Simulation summary

Crystal; Space group; Case; Method; V/N [Å³ per atom]; expt.
Ga2Si4O11; P1; nonmagnetic calculation; r2SCAN+U; 14; -
Y12ScMg45 intermetallic; R-3m; -; r2SCAN; 25; -
MgNi3In2; P-3m1; -; r2SCAN; 15; -
Ba3Cd4O7 (barium cadmium oxide); C2/m; -; r2SCAN; 17; -
Y2Be17; R-3m; -; r2SCAN; 10; -
TlPr23As8O48; P1; -; r2SCAN; 16; -
LaInSb (lanthanum indium antimonide); P4/nmm; -; PBEsol; 31; -
ReRh; Pbcm; -; r2SCAN; 14; -
CsLa3Pd2Te3 (cesium lanthanum palladium telluride); P-3m1; -; r2SCAN+rVV10; 34; -
Y2RhAs2 (yttrium rhodium arsenide); P6_3/mmc; -; r2SCAN; 22; -
Bi2CuO6 (bismuth copper oxide); I4/m; -; r2SCAN; 16; -
LiF (lithium fluoride); P6_3/mmc; -; r2SCAN; 8; LiF (Fm-3m): volume 8.17 Å³/atom (diffraction)
Cd3BeO4 (cadmium beryllium oxide); Pmn2_1; -; HSE06; 13; -
PtSc6Cl10 (platinum scandium chloride); P-1; -; r2SCAN+rVV10; 23; -
Pb2PtSe2 (lead platinum selenide); P1; -; r2SCAN; 26; -
Ti2NbBC2O; P-3m1; -; r2SCAN; 10; -
Ge(CN2)2; P-4n2; -; r2SCAN; 16; -
NaLi2In4Rh5F30; P-3; -; r2SCAN; 13; -
Cu3Au-type PaIr3; -; -; r2SCAN; 17; volume 16.57 Å³/atom (diffraction)
Sr2MgWO6 (strontium magnesium tungstate); I4/m; -; r2SCAN+rVV10; 12; -
MgNi2O3; Fm-3m; -; r2SCAN; 9; -
Sc5Ru3 intermetallic; P6_3/mcm; -; r2SCAN; 19; -
Si16C15N; Cm; -; HSEsol; 10; -
Sr5Co2N4 (strontium cobalt nitride); P4/ncc; -; r2SCAN; 21; volume 21.27 Å³/atom (295 K, diffraction)
TaVO5 (tantalum vanadium oxide); P2_1/c; -; r2SCAN+U+rVV10; 11; TaVO5 (Pnma): volume 16.19 Å³/atom (diffraction)
RbNbO3; Pm-3m; -; PBEsol; 13; RbNbO3 (P-1): volume 17.27 Å³/atom (diffraction)
Sc3Zr7Pt7Au3Pb7Sn3; R3m; -; r2SCAN+rVV10; 22; -
Zn2Be8Se7S3; P1; -; r2SCAN+rVV10; 17; -
ScNbGe; P4/nmm; -; r2SCAN; 19; -
La13Ir3O24; R-3; -; HSE06; 16; -
PtS (platinum(II) sulfide); P4_2/mmc; -; r2SCANh; 19; volume 18.36 Å³/atom (diffraction)
Na15Mg4Al7Sn4O30; C2; -; r2SCAN; 10; -